{"compound": "WGe₂SiO₈", "space_group": "Immm, no. 71", "system": "biaxially strained by +2.4% in the (001) plane", "method": "DFT (PBE)", "computed energy band gap [eV]": 0.00}
{"compound": "GaAlSb2", "space_group": "R3m", "method": "HSE06@PBE", "computed energy band gap [eV]": 0.63}
{"compound": "Ga₆Al₂Te₃Se₃S₂", "space_group": "Pm, no. 6", "system": "under 6 GPa", "method": "r2SCAN+D3(BJ)", "computed energy band gap [eV]": 0.73}
{"compound": "HgGeSe₂", "space_group": "Pmn2₁, no. 31", "system": "+2.4% (001) biaxial strain, out-of-plane dimension fixed", "method": "DFT (PBEsol)", "remark": "doubtful", "computed energy band gap [eV]": 0.45}
{"compound": "GeSb₂SeTe₃", "space_group": "R3m, no. 160", "system": "biaxially strained by -1% in the (0001) plane", "method": "optB88-vdW", "remark": "doubtful: the k-points may have missed a band edge, or a crossing of bands", "computed energy band gap [eV]": 0.17}
{"compound": "CdHgBr4", "system": "sheet, +0.8% uniaxial strain in its plane, at right angles to a shortest lattice vector", "method": "HSE06@PBE", "computed energy band gap [eV]": 3.24}
{"compound": "ZrGe₂SiO₈", "space_group": "C2, no. 5", "system": "C2 ordered phase, 50% dissimilar pairs", "method": "HSE06 hybrid DFT", "computed energy band gap [eV]": 5.91}
{"compound": "CaF2-type cobalt disilicide", "system": "biaxially strained by -1.2% in the (001) plane", "method": "DFT (PBE)", "computed energy band gap [eV]": 0.00}
{"compound": "InH₂Cl", "space_group": "P6/mmm, no. 191", "method": "r2SCAN meta-GGA", "computed energy band gap [eV]": 0.00}
{"compound": "Pb₃SnO₄", "space_group": "I4mm, no. 107", "system": "+2.4% (001) biaxial strain, out-of-plane dimension fixed", "method": "rev-vdW-DF2", "computed energy band gap [eV]": 1.19}
{"compound": "Mo2S2TeSe", "space_group": "P3m1", "system": "+1% uniaxial strain along [11-20], other dimensions held", "method": "rev-vdW-DF2", "computed energy band gap [eV]": 0.18}
{"compound": "ScGeSbS₄", "space_group": "Cmme, no. 67", "method": "DFT (PBE)", "remark": "doubtful: the gap is so narrow that the bands may be crossed or inverted", "computed energy band gap [eV]": 0.10}
{"compound": "γ-lithium metaborate", "system": "under uniaxial strain of -1% in the [001] direction", "experiment": "unstrained LiBO2 (P21/c): optical gap = 7.56 eV (vacuum-UV transmission cutoff)", "method": "DFT (PBEsol)", "computed energy band gap [eV]": 7.17}
{"compound": "6H-SiC", "space_group": "P63mc", "system": "started as P63mc", "experiment": "band gap = 3.02 eV (6H, 0 K, indirect)", "method": "WC", "computed energy band gap [eV]": 1.95}
{"compound": "Cd₃MgTe₄", "space_group": "Cm, no. 8", "system": "biaxially strained by +1.2% in the (010) plane", "method": "HSE06@PBE", "computed energy band gap [eV]": 1.77}
{"compound": "Cd₃BeO₄", "space_group": "I4̄2m, no. 121", "method": "WC", "computed energy band gap [eV]": 0.39}
{"compound": "Hf₂PbBaO₆", "space_group": "P4/mmm, no. 123", "method": "r2SCAN meta-GGA", "computed energy band gap [eV]": 3.95}
{"compound": "gold(I) sulfide", "space_group": "Pn3̄m, no. 224", "system": "under 6 GPa", "method": "AM05", "computed energy band gap [eV]": 1.74}
{"compound": "sanmartinite (zinc tungstate)", "system": "biaxially strained by +1% in the (100) plane", "method": "PBE0@PBE", "computed energy band gap [eV]": 5.33}
{"compound": "GeSi₃", "space_group": "C2/m, no. 12", "system": "under 4 GPa", "method": "DFT (PBEsol)", "computed energy band gap [eV]": 0.35}
{"compound": "Pb₃C₂Ge", "space_group": "P3m1, no. 156", "system": "under uniaxial strain of +4.5% in the [0001] direction", "method": "DFT (PBEsol)", "computed energy band gap [eV]": 0.00}
{"compound": "SnSi₇", "space_group": "P4̄3m, no. 215", "system": "biaxially strained by +0.5% in the (001) plane", "method": "PBE0", "computed energy band gap [eV]": 1.51}
{"compound": "RhMnSb₆", "space_group": "C2/m, no. 12", "method": "r2SCAN meta-GGA", "computed energy band gap [eV]": 0.00}
{"compound": "MnPt", "space_group": "P4/mmm, no. 123", "system": "biaxially strained by +0.5% in the (110) plane", "experiment": "unstrained MnPt (P4/mmm): band gap = 0 eV (metallic, no gap)", "method": "r2SCAN meta-GGA", "remark": "not the ground state", "computed energy band gap [eV]": 0.00}
{"compound": "SnZrBa₂O₆", "space_group": "Fm3̄m, no. 225", "experiment": "BaZr0.5Sn0.5O3 (alloy, Pm-3m): band gap = 4.2 eV (UV-vis diffuse reflectance at room temperature)", "method": "r2SCAN0", "computed energy band gap [eV]": 7.22}
{"compound": "InRhLa", "space_group": "P6̄2m, no. 189", "method": "PW91", "computed energy band gap [eV]": 0.00}
{"compound": "ZrCoCe₂O₆", "space_group": "Fm3̄m, no. 225", "method": "HSE06 hybrid DFT", "computed energy band gap [eV]": 0.00}
{"compound": "V₂Ti₅C₂N₅", "space_group": "R3m, no. 160", "system": "biaxially strained by +3% in the (0001) plane", "method": "r2SCAN meta-GGA", "computed energy band gap [eV]": 0.00}
{"compound": "Mn2HfTiO6", "space_group": "R3", "method": "DFT (PBEsol)", "computed energy band gap [eV]": 1.56}
{"compound": "NbTaHf₆C₈", "space_group": "C2/m, no. 12", "system": "-4.5% (001) biaxial strain, out-of-plane dimension fixed", "method": "rev-vdW-DF2", "computed energy band gap [eV]": 0.00}
{"compound": "Al₂PAs", "space_group": "R3m, no. 160", "system": "+1% (0001) biaxial strain, out-of-plane dimension fixed", "method": "PBE0@PBE", "computed energy band gap [eV]": 2.76}
{"compound": "LaYAlGaO6", "space_group": "R3", "system": "+3% biaxial strain in the (0001) plane, other dimensions held", "method": "PBE0@PBE", "computed energy band gap [eV]": 6.02}